Computed values

Compound, Symmetry, Functional, Result, experimental value
As2O5, P41212, HSE06, calculated smallest valence-to-conduction band separation at the same k-point 3.69 eV; calculated band gap including spin-orbit coupling 3.69 eV, -
MgSb2O6, P321, r2SCAN+rVV10, calculated electronic band gap 2.90 eV, "MgSb2O6 (P42/mnm): optical gap 4.3 eV (powder, optical)"